- ordered ScIn0.5Ga0.5S3 (space group Cm, monoclinic), +2% biaxial strain in the (001) plane: DFT (PBE) computed E_gap 1.50 eV
- wurtzite cadmium sulfide: PBE0@PBE computed E_gap 2.83 eV [experimental value: band gap 2.44 eV (hexagonal (wurtzite), powder, UV-Vis diffuse reflectance)]
- LaLuO3 (space group P3m1), +1% uniaxial strain along [0001]: PBE0@PBE (remark: doubtful: the k-points may have missed a band edge, or a crossing of bands) computed E_gap 6.80 eV [experimental value: LaLuO3 (Pnma): optical gap 5.6 eV (at an unstated temperature, on a single crystal)]
- BiO6Pb2Ta (space group Amm2, orthorhombic): DFT (PBE) computed E_gap 1.84 eV
- α-ferrous sulfate (space group Cmcm, orthorhombic), -2.4% uniaxial strain along [100]: DFT (PBE) (remark: doubtful: the gap is so narrow that the bands may be crossed or inverted) computed E_gap 0.11 eV
- Sc3AlN4 (space group P4/mmm), -1.2% uniaxial strain along [110]: HSEsol computed E_gap 1.00 eV
- O5SiW (space group I4mm, tetragonal), at 9 GPa: hybrid DFT (HSE06) computed E_gap 3.19 eV
- molybdenum trioxide, sheet, +0.75% biaxial strain in its plane: hybrid DFT (HSE06) computed E_gap 3.01 eV
- SiO2 (space group P6322): SCAN computed E_gap 6.11 eV [experimental value: SiO2 (amorphous, fused silica): band gap 8.9 eV]
- C3Si2Ti (space group P3m1, trigonal), -2.25% biaxial strain in the (0001) plane: hybrid DFT (HSE06) computed E_gap 1.66 eV
- Mg3Se2Te (space group P3m1, trigonal): WC computed E_gap 1.70 eV
- Ta4NbCr3C4 (space group Pm), +1.8% shear strain between [001] and [010]: rev-vdW-DF2 computed E_gap 0.00 eV
- O5SnW (space group Amm2, orthorhombic): DFT (r2SCAN) computed E_gap 0.29 eV
- ordered In0.5Al0.5Sb (space group P3m1, trigonal), P3m1 order with 17% unlike pairs: PBE+D3(BJ) computed E_gap 0.37 eV
- NbO2, sheet, -0.8% uniaxial strain along a shortest lattice vector: DFT (PBE) computed E_gap 0.00 eV
- copper(I) iodide, sheet: DFT (PBE) computed E_gap 2.06 eV
- silicon carbide (space group P3m1, trigonal), at 1 GPa: rev-vdW-DF2 computed E_gap 0.00 eV [experimental value: SiC (phase not stated) at ambient pressure: band gap 2.3 eV (298 K, one of two polymorphs)]
- CRu3Zr (space group Pm-3m, cubic): LDA+SOC computed E_gap 0.00 eV
- ordered Cd2MnSe1.5Te1.5 (space group Pm, monoclinic), -2.4% biaxial strain in the (001) plane: hybrid DFT (HSE06) computed E_gap 1.22 eV
- wurtzite aluminum antimonide, -2.25% uniaxial strain along [0001], other dimensions held: HSE06@PBE computed E_gap 1.45 eV [experimental value: unstrained AlSb (zincblende, F-43m): band gap 1.58 eV (300 K)]
- GeZr2O6 (space group C2): DFT (PBE) computed E_gap 4.49 eV
- ordered Mg0.5Zn0.5O (space group R-3m, rhombohedral): HSE06@PBE computed E_gap 4.75 eV [experimental value: Mg0.5Zn0.5O (alloy, P63mc): band gap 4.5 eV (film)]
- Pt3Te2, sheet, -2% biaxial strain in its plane: DFT (PBE) computed E_gap 0.00 eV
- BaZrO3 (space group P4mm), at 8 GPa: r²SCAN0 computed E_gap 5.95 eV [experimental value: BaZrO3 (cubic perovskite, Pm-3m) at ambient pressure: band gap 5.3 eV]